First-principles data

r2SCAN meta-GGA run on Hf6Al2N [Fm-3m] finished: ρ(300 K) = 230.0 μΩ·cm
HSE06 hybrid DFT run on K₃P [P6₃/mmc] finished: optical permittivity ε_opt = 5.57, index of refraction = 2.36, birefringence Δn = 0.146, sub-gap reflectivity R = 0.164, high-frequency polarizability α∞ = 19.7 Å³ per formula unit
r2SCAN + SOC run on PtSiSb [Pbca] (remark: The undoped crystal's own electrons and holes change the coefficient by 10 μV/K or more up to 10¹⁸ per cm³ at 300 K, up to 10¹⁹ at 600 K and up to 10²⁰ at 900 K, and the second set's often at heavier doping and lower temperature too. Those values hang on the gap, and on giving electrons and holes the same relaxation time. HSE06 gives these bands a gap of 0.40 eV) finished: intrinsic Seebeck coefficient along the c axis at 300 K = 428 uV/K, intrinsic Seebeck coefficient along the c axis at 600 K = 290 uV/K, intrinsic Seebeck coefficient along the c axis at 900 K = 189 uV/K
r2SCAN meta-GGA run on Gd6BiO12 [R-3] finished: vibrational free energy at 50 K = 53 meV per atom, vibrational free energy at 100 K = 51 meV per atom, vibrational free energy at 200 K = 39 meV per atom, vibrational free energy at 298 K = 19 meV per atom, vibrational free energy at 600 K = -82 meV per atom, vibrational free energy at 1000 K = -273 meV per atom
r2SCAN+rVV10 run on SnPtS₄ [C2/m] (remark: without LO-TO splitting) finished: maximum zone-center phonon frequency (no LO-TO splitting) = 345 cm^-1
r2SCAN + SOC run on C₄H₁₂N₁₂Na₂O₆ [C2/m], hole transport (remark: The holes are so heavy that they may hop rather than move in bands, which the calculation assumes) finished: (PF/τ)_max (300 K) = 1.3 ×10¹⁰ W/(m K² s), (PF/τ)_max (600 K) = 0.73 ×10¹⁰ W/(m K² s), (PF/τ)_max (900 K) = 0.53 ×10¹⁰ W/(m K² s)
r2SCAN+U run on CoMgSrF₆ [P3̄1c] finished: nearest-neighbour Mg–F distance = 1.99 Å, nearest-neighbour Co–F distance = 2.04 Å, nearest-neighbour Sr–F distance = 2.44 Å
r2SCAN meta-GGA run on AuGaCr4S8 [F-43m] (remark: without LO-TO splitting) finished: maximum zone-center phonon frequency (no LO-TO splitting) = 409 cm^-1
r2SCAN meta-GGA run on RhScCa₃O₆ [R3̄c] finished: optical permittivity ε_opt = 4.60, phonon contribution to the static permittivity = 10.6, index of refraction = 2.15, birefringence Δn = 0.259, sub-gap reflectivity R = 0.133, high-frequency polarizability α∞ = 17.3 Å³ per formula unit
r2SCAN meta-GGA run on Co₂LaGe₂ [I4/mmm] finished: high-frequency edge of the phonon DOS = 268 cm^-1, mean phonon frequency = 169 cm^-1, equivalent Debye temperature for the first phonon frequency moment = 324 K, largest phonon band gap = 0 cm^-1, zero-point vibrational energy (ZPVE) = 31.4 meV per atom, constant-volume specific heat (Cv, 298 K) = 0.291 J g⁻¹ K⁻¹ [expt.: Debye temperature 370 K (single crystal, calorimetric, relaxation calorimetry)]
r2SCAN meta-GGA run on RuNa₂O₃ [C2/c] (remark: without LO-TO splitting) finished: maximum zone-center phonon frequency (no LO-TO splitting) = 593 cm^-1
r2SCAN meta-GGA run on MoYN₃ [Ama2], for T = 300 K finished: lattice component of thermal conductivity (κl) = 5.5 W/(m K), κL (isotopically pure) = 5.5 W/(m K), lattice thermal conductivity κL for 100 nm grains = 3.5 W/(m K), lattice heat diffusivity = 2.6 mm²/s, CV/V = 2.10 MJ/(m³ K), heat-capacity-weighted anharmonic linewidth (% of frequency) = 2.4